Within GGA-PBEsol, KRbU2O6 (space group Fm-3m) is found to have a net magnetic moment μ of 0.2 Bohr magnetons per atom. BaLaMn2S5 (space group P4/mmm) (at 8 GPa) was studied in HSE, where its highest spin moment of any atom equals 3.947 Bohr magnetons. orthorhombic CsKMoOF₅ (space group Imm2) ((010) biaxial strain, ε = +2%) was studied in r²SCAN, where its average volume per atom equals 20 Å3/atom. Mg3BeN2O (space group P4/mmm) was studied in TM, where its ΔEf equals -1.4 eV atom⁻¹. hexagonal CsScS₂ (space group P6₃/mmc) was studied in r²SCAN, where its a equals 3.883 Å, its unit cell dimension c equals 15.91 Å, its ρ_calc equals 3.867 g cm⁻³ and its ⟨dNN⟩ equals 2.833 Å. orthorhombic BiN₂F₅ (space group Immm) ((100) biaxial strain, ε = +3%) was studied in G0W0+BSE, where its lowest direct exciton binding energy equals 3.815 eV, its optical gap (lowest bright exciton) equals 3.684 eV and its refractive index at 589 nm including excitonic effects equals 1.433. Within HSE, tetragonal SrPd₂CdAl (space group I-4m2) is found to have an electronic DOS in a window of about ±0.2 eV centered on the Fermi energy of 0.371 states/eV per atom. monoclinic VMoSe₃Te (space group Cm) was studied in r²SCAN+D3(BJ), where its electronic DOS in a window of about ±0.2 eV centered on the Fermi energy equals 0.444 states/eV per atom. Within DD-r²SCANH, tetragonal Cd₄SiGe₃N₈ (space group P-4) is found to have a calculated direct band gap of 2.678 eV. monoclinic Cu₄Ni₂SiGeO₁₀ (space group Cm) (uniaxial strain ε = +0.75% along [001]) was studied in GGA-PBEsol (remark: doubtful), where its energy difference ΔE with respect to the unstrained lattice equals 0.362 meV atom⁻¹ and its longitudinal stress in uniaxial tension (+) or compression (−) equals 1.318 GPa. Within TASK, rhombohedral NiCo₂HfO₆ (space group R3) is found to have a net magnetic moment μ of 0.6 Bohr magnetons per atom. cubic MoMnIrGe (space group F-43m) (uniaxial strain ε = -1% along [001]) was studied in r²SCAN (remark: doubtful), where its longitudinal stress in uniaxial tension (+) or compression (−) equals -2.161 GPa. Within r²SCAN+rVV10+SOC, orthorhombic Hf₃Co₆B₃Si₂Ge (space group Fmm2) ((001) biaxial strain, ε = -1.5%) is found to have an average volume per atom of 11 Å3/atom. monoclinic As₄Se₂S₃ (space group C2/c) (uniaxial strain ε = -2.4% along [100]) was studied in revPBE0, where its calculated direct band gap equals 2.187 eV and its median optical transition energy E_med equals 5.529 eV. orthorhombic Fe₁₁Si (space group Cmmm) (at a pressure of 9 GPa) was studied in r²SCAN, where its net magnetic moment μ equals 2.3 Bohr magnetons per atom. SnSeO5 (space group C2/c) (at 6 GPa) was studied in BEEF-vdW, where its effective mass of electrons equals 0.46 m_0. Within HSE, tetragonal Mg₂CoPN₄ (space group I-42m) is found to have a highest spin moment of any atom of 2.883 Bohr magnetons. Experiment gives Fe3N (P6322) an ordered moment of 2 μB (powder, for Fe, SQUID magnetometry). Within vdW-DF2, ε-triiron nitride (uudd state) is found to have an electronic DOS in a window of about ±0.4 eV centered on the Fermi energy of 1.228 states/eV per atom, a highest spin moment of any atom of 2.014 Bohr magnetons and a total energy with respect to the ferromagnetically initialised state of 74.24 meV per Fe atom. trigonal Mg₂HgZnTe₄ (space group P3m1) was studied in SCAN, where its average volume per atom equals 32 Å3/atom. Within PET-OMat-S (machine-learned potential), Sr2PtZn3Ga4 (space group P-4m2) (remark: without LO-TO splitting) is found to have an ω_max(Γ) of 190 cm^-1. Within r²SCAN, orthorhombic Ni₂Pd₂Si (space group Cmmm) is found to have an a of 3.525 Å, a lattice parameter b of 9.669 Å, a unit cell dimension c of 3.914 Å, a ρ_calc of 8.922 g cm⁻³ and a ⟨dNN⟩ of 2.337 Å. Within r²SCAN, rhombohedral CaLa₂RhO₆ (space group R-3) (-2.25% (0001) biaxial strain, out-of-plane dimension fixed) (remark: doubtful: the average over energy may be far from the value at the Fermi level itself, and can even change the other way) is found to have an electronic DOS in a window of about ±0.2 eV centered on the Fermi energy of 0.476 states/eV per atom. Within DD-RSH-CAM, orthorhombic Be₂PN₃ (space group Cmc2₁) is found to have a calculated band gap Eg of 7.4 eV. trigonal Ti₆Y₂N (space group P-3m1) (at a pressure of 4.5 GPa) was studied in r²SCAN+SOC, where its average volume per atom equals 18 Å3/atom.